{"formula": "ordered GaTe₀.₅Se₀.₅", "sg": "P3m1", "case": "+0.8% biaxial strain in the (0001) plane", "xc": "vdW-DF-cx", "theoretical smallest direct gap [eV]": 0.349, "experiment": "GaTe0.5Se0.5 (alloy, monoclinic, C2/m): band gap = 1.8 eV (nanostructure, photoluminescence)"}
{"formula": "Sb2WO6", "sg": "Aea2", "case": "-1% biaxial strain in the (001) plane", "xc": "LDA", "theoretical smallest direct gap [eV]": 1.230, "experiment": "Sb2WO6 (P-1): band gap = 2.38 eV (nanostructure, UV-vis absorption edge of a suspension)"}
{"formula": "HgAsSe₃", "sg": "C2/m", "xc": "r²SCAN", "theoretical smallest direct gap [eV]": 0.485}
{"formula": "GeSi2N4", "sg": "Cc", "case": "+0.8% uniaxial strain along [100]", "xc": "HSE06@PBE", "theoretical smallest direct gap [eV]": 4.851}